Calculated properties

formula  space group  case  method  remark  calculated lowest direct bandgap [eV]  experiment
ordered ZnS₀.₈₇₅Se₀.₁₂₅  Pm  ε_[010] = +3%, uniaxial  HSE06@PBE  -  2.850  -
monoclinic NaOH  P2₁/m  ε_[001] = +1.6%, uniaxial  HSE06@PBE  -  4.539  -
Hf2ZrO6  P-3m1  -  GW (G0W0 from PBE)  -  5.190  -
InGa₃Al₂P₆  P-4m2  (110) plane strained biaxially by -3%  PBE0@PBE  -  2.483  -
ordered Sc₀.₅In₀.₅N  R-3m  ε_[0001] = +0.75%, uniaxial  GW (G0W0 from PBE)  -  2.966  -
HfSnTi₂O₈  P2  -  PBEsol  -  3.150  -
GaAlO₃  R3c  -  HSE06  -  5.523  GaAlO3 (alloy, R-3c): band gap = 6.45 eV (film, XPS energy-loss onset)
cubic perovskite BaSnO₃  -  Pm-3m starting model  PBE0  -  3.699  smallest direct gap = 3.5 eV (cubic perovskite, approximate)
HfSSe  C2/m  -  LDA  -  0.286  -
ordered Al₀.₅In₀.₅N  P3m1  -  r²SCAN  -  1.382  Al0.5In0.5N (alloy, wurtzite, P63mc): optical gap = 2.56 eV (film, sputtered on sapphire, degenerate n-type 10^20-10^21 cm-3, Burstein-Moss shifted)
Pb₂HfSnO₆  P4/mmm  at a pressure of 5 GPa  PBEsol  -  2.459  -
La₂FeTiS₆  Fm-3m  at a pressure of 6 GPa  r²SCAN  -  0.581  -
SnSi₂Ge₃  I-4m2  -  GW (G0W0 from PBE)  -  0.733  -
2H-WSe₂  -  (0001) plane strained biaxially by +1.5%  rev-vdW-DF2  -  1.342  unstrained WSe2 (P63/mmc): smallest direct gap = 1.69 eV (0 K, reflectance of the A exciton)
InGa₃Al₂N₆  P3m1  -  HSE06@PBE  -  2.187  -
PbSe  -  2D form, +4.8% equibiaxial in-plane strain  LAK  -  2.000  -
proustite (Ag₃AsS₃)  -  ε_[0001] = +3%, uniaxial  HSE06@PBE  -  2.301  unstrained Ag3AsS3 (R3c): smallest direct gap = 2.17 eV (optical absorption)
YLuAl₂O₆  P-3m1  (10-10) plane strained biaxially by +2%  PBE0@PBE  -  6.352  -
InGaN2  P-4m2  -  GW (G0W0 from PBE)  -  0.707  In0.5Ga0.5N (alloy, wurtzite, P63mc): band gap = 1.75 eV (film, 295 K, optical absorption)
YScAl₂O₆  P-3m1  (10-10) in-plane biaxial strain of +2.4%, no out-of-plane cell relaxation  HSE06  -  5.630  -
Pb2LaNbO6  C2/m  -  HSE06@PBE  -  3.196  -
SrZnF₄  P4/mmm  -  r²SCAN  -  4.968  -
KNbO₃  P4mm  ε_[110] = -1.5%, uniaxial  GW (G0W0 from PBE)  -  3.705  -
ordered GaSe₀.₇₅S₀.₂₅  -  2D form, +0.5% equibiaxial in-plane strain  HSEsol  -  3.031  -
CaZnAsI  Pmm2  -  HSE06@PBE  -  2.334  -
ZnSiO3  R-3  on the lattice of ZnGeO3  r²SCAN  -  3.276  -
MoTe₂  -  2D form  HSE06@PBE  -  1.717  -
tetragonal PbTiO₃  -  -  GW (G0W0 from PBE)  -  3.779  -
Be₄La₂YScO₁₀  P1  ε_[001] = -3%, uniaxial  PBEsol  -  4.296  -
hexagonal WSi2  P6222  -  r²SCAN  -  0.846  -
Sn3As4  I-43d  -  PBE  doubtful: the gap is so narrow that the bands may be crossed or inverted  0.119  -
ScCuS₂  P3m1  -  GW (G0W0 from LDA)  -  2.553  smallest direct gap = 2.3 eV (optical absorption)